Computed values

crystal  space group  case  method  remark  atomic volume [Å^3/atom]  experiment
Rh7Al  Fm-3m  -  r2SCAN+rVV10  -  13.6  -
Nb6Cr  No. 12  -  DFT (r2SCAN)  -  17.1  -
Li3TbBi2  No. 164  -  PET-OMat-S (machine-learned potential)  -  23.0  volume 22.48 Å³/atom (200 K, diffraction)
wurtzite-stannite Cu2CdSiS4  -  -  AM05  -  19.0  volume 19.24 Å³/atom (diffraction)
Ti2TaSn  P4/mmm  -  DFT-PBEsol  -  17.6  -
Li2CuSbS4  No. 82  -  DFT (r2SCAN)  -  20.9  -
Pb2AlNbO6  P4/mmm  -  BEEF-vdW  -  12.6  -
V5Si  No. 65  -  HSE12s  -  12.8  -
AgO  No. 131  -  BLYP  -  15.8  AgO (C2/c): volume 13.33 Å³/atom (diffraction)
ScCoIr2B2  No. 66  -  DFT (r2SCAN)  -  12.0  -
ordered Mg3Si0.5Sn0.5  No. 38  -  HISS  -  21.4  -
Ta2NbIr  No. 225  -  DFT-PBEsol  -  16.4  -
LuPt  No. 63  -  hybrid DFT (HSE06)  -  21.2  -
ZrGeO4  No. 65  (001) plane strained biaxially by +1.5%  MACE-MPA-0 (machine-learned potential)  -  11.8  unstrained ZrGeO4 (I41/a): volume 10.41 Å³/atom (diffraction)
Zn5SeTe4  R3m  -  DFT-PBEsol  -  26.8  -
Mg2SiO4  Fd-3m  -  PET-MAD-S 1.6 (machine-learned potential)  -  9.4  volume 9.36 Å³/atom (diffraction)
Re2GaC  No. 160  -  DFT (r2SCAN)  -  12.4  -
YRuRhAs2  No. 119  -  PET-MAD-S 1.6 (machine-learned potential)  -  17.5  -
antifluorite Li2O  -  -  PET-OMAD-S (machine-learned potential)  -  8.0  volume 8.18 Å³/atom (diffraction)
ZrMg2Ga  No. 139  -  r2SCAN+D3(BJ)-ATM  -  20.2  -
Sn2C3Si3  No. 35  -  DFT (LDA)  -  15.1  -
Sr2SnO4  No. 64  (100) plane strained biaxially by -3%  rigid-ion Morse (force field)  doubtful  14.5  -
Ba3Mg2Cu2Bi4  No. 164  -  PET-MAD-S 1.6 (machine-learned potential)  -  32.3  -
SnAs4Se7  No. 164  -  r2SCAN+rVV10  -  23.6  -
TiNb3Si8  No. 8  -  DFT (r2SCAN)  -  14.8  -
MgZn3SeTe2S  No. 6  -  DFT (r2SCAN)  -  25.8  -
zinc blende GaN  -  (110) plane strained biaxially by +1.2%  PET-OMAD-S (machine-learned potential)  -  11.6  unstrained GaN (P63mc): volume 11.52 Å³/atom (diffraction)
Hf2MoIn  P4/mmm  at 6 GPa  WC  -  18.8  -
NaGeH3  R3m  -  DFT-PBEsol  -  15.0  -
magnesiocoulsonite (MgV2O4)  -  -  MACE-MPA-0 (machine-learned potential)  not the ground state  11.4  volume 10.66 Å³/atom (diffraction)
SrMg2Pd  No. 160  -  DFT-PBEsol  -  26.2  -
anatase TiO2  No. 141  uniaxial [001] strain of +1.6%  PET-OMAD-S (machine-learned potential)  -  11.4  unstrained TiO2 (I41/amd): volume 11.37 Å³/atom (298 K, diffraction)